Computed values

hybrid DFT (HSE06) predicts that KMgBi [P4/nmm] has an average volume per atom of 34 Å³/atom.
DFT (r2SCAN) gives orthorhombic CsBeF₃ [Pnma] an average volume per atom of 18 Å³/atom. In the lab, CsBeF3 (Pnma) shows a volume of 18.54 Å³/atom (diffraction).
DFT (r2SCAN) gives tetragonal BaCrAs [P4/nmm] an average volume per atom of 26 Å³/atom.
DFT (r2SCAN) gives orthorhombic LaTcO₂N [Pnma] an average volume per atom of 13 Å³/atom.
DFT (r2SCAN) predicts that NaAl2PS6 [I4/mcm] has an average volume per atom of 26 Å³/atom.
r2SCAN+rVV10 gives orthorhombic Ho₂PoS₂ [Immm] an average volume per atom of 30 Å³/atom.
r2SCAN+rVV10 gives monoclinic Bi₃O₃(OH)S [C2/m] an average volume per atom of 15 Å³/atom.
DFT (r2SCAN) gives bismuthinite (Bi2S3) [Pnma] an average volume per atom of 26 Å³/atom. Measurements on it find a volume of 24.91 Å³/atom (diffraction).
DFT (r2SCAN) predicts that TiNb3S6 [P6322] has an average volume per atom of 18 Å³/atom.
r2SCAN+rVV10 gives triclinic LiOH·3H₂O [P1] an average volume per atom of 7 Å³/atom.
r2SCAN+U predicts that cubic Li₂BiFe₃O₈ [P4₃32] has an average volume per atom of 11 Å³/atom.
DFT (PBEsol) predicts that tetragonal LiIrGe [P4/nmm] has an average volume per atom of 16 Å³/atom.